Computed values

We ran GGA-PBEsol on In3B2As5 [I-4m2, tetragonal] and found that its elastic constant C33 is 128.9 GPa, its elastic constant C44 is 39.90 GPa, its Poisson's ratio (Hill average) is 0.306, its Vickers hardness (empirical estimate) is 5.064 GPa, its longitudinal speed of sound in a polycrystal is 4.580 km/s and its transverse speed of sound in a polycrystal is 2.423 km/s.

We ran r²SCAN on NbW5 [P-3m1] and found that its resistivity from phonons at 300 K (in the basal plane) is 4.217 μΩ cm, its resistivity from phonons at 300 K (along c) is 4.394 μΩ cm, its electron-phonon coupling constant λ is 0.202 and its electrons' mean free path at 300 K is 24.07 nm.

We ran OFR2 on MgScAlO4 [Imma] and found that its formation energy is -3.16 eV per atom.

When SrWO4 [P2/c, monoclinic] is calculated with RPA@r2SCAN (remark: doubtful: it includes the strain energy of another functional's geometry), the formation energy is -2.75 eV per atom. Measurements on SrWO4 (I41/a) find a formation enthalpy of -1639 kJ/mol, or -2.832 eV/atom (298 K, Barin's thermochemical tables).

When CsRb4AgO2Te [P4/mmm, tetragonal] is calculated with r²SCAN, the formation energy is -1.11 eV per atom.

We ran r2SCAN+SOC on NbV2C2 [R-3m, rhombohedral] and found that its formation energy is -0.62 eV per atom.

We ran rVV10 on LiHgBr3 [C2/m, monoclinic] ((001)-plane biaxial strain: -0.5%) and found that its energy relative to the unstrained cell is 0.120 meV/atom and its mean in-plane stress, positive in tension is -0.133 GPa.

When Zr2ZnN [C2/m] is calculated with r²SCAN, the density of states within about 0.4 eV of the Fermi level is 0.439 states/eV per atom and the highest zone-centre vibration of the computed cell is 502.7 cm⁻¹.

When ScTaO4 [P21/c] is calculated with r2SCAN+D3(BJ), the volume is 11.8 Å³ per atom.

We ran r²SCAN on In2AlN3 [P3m1, trigonal] ([0001] axis strained uniaxially by -1.5%) and found that its volume is 13.7 Å³ per atom.

We ran r²SCAN on CaZrHf2O7 [C2, monoclinic] ((001)-plane biaxial strain: +1%) (remark: without LO-TO splitting) and found that its highest zone-center phonon frequency is 835 cm⁻¹.

When Ge3Si2 [R-3m, rhombohedral] ((0001)-plane biaxial strain: +4.5%) is calculated with GFN1-xTB (tight binding) (remark: without LO-TO splitting), the highest zone-center phonon frequency is 328 cm⁻¹.

When KInC2O6 [R-3, rhombohedral] is calculated with vdW-DF2, the formation energy is -1.77 eV per atom.

When SeTe2 [P1] (+0.5% biaxial strain in the (001) plane) is calculated with r2SCAN+D3(BJ), the energy relative to the unstrained cell is 0.291 meV/atom and the mean in-plane stress, positive in tension is 0.292 GPa.

We ran r2SCAN+D3(BJ)-ATM on Rb3ClI2 [Immm, orthorhombic] and found that its mean electronic relative permittivity is 2.567 and its long-wavelength refractive index (mean over directions) is 1.602.

When PtHgF6 [R-3, rhombohedral] is calculated with GGA-PBEsol, the elastic constant C33 is 51.99 GPa, the elastic constant C44 is 20.34 GPa, the Poisson's ratio (Hill average) is 0.333, the longitudinal speed of sound in a polycrystal is 2.408 km/s, the transverse speed of sound in a polycrystal is 1.206 km/s and the elastic Debye temperature is 165.8 K.

When Ba2GeO4 [Fddd, orthorhombic] is calculated with r2SCANh, the volume is 18.4 Å³ per atom.

When TiRhGe [P63/mmc, hexagonal] is calculated with PBEsol+SOC, the formation energy is -0.79 eV per atom.

When NbPtMo2S8 [P-6m2] is calculated with BEEF-vdW, the formation energy is -0.64 eV per atom.

When ZrMo2N3 [P4/mmm, tetragonal] is calculated with r2SCAN+rVV10, the volume is 10.7 Å³ per atom.

When LiHfRhPb [F-43m, cubic] is calculated with BLYP, the hole mass (harmonic mean over directions) is 0.525 m_e, the shear modulus (Hill average) is 38.11 GPa, the Young's modulus (Hill average) is 101.7 GPa, the elastic constant C11 is 133.7 GPa and the elastic constant C12 is 86.48 GPa.

We ran GGA-PBEsol on Sc3GaAlN5 [R3m, rhombohedral] ([0001] axis strained uniaxially by +1.5%) (remark: without LO-TO splitting) and found that its highest zone-center phonon frequency is 746 cm⁻¹.

When CaZnOTe [P63mc, hexagonal] is calculated with GGA-PBEsol, the long-wavelength refractive index (mean over directions) is 2.573.

We ran r²SCAN on Rb2KNa3F6 [C2] and found that its static dielectric constant is 9.7.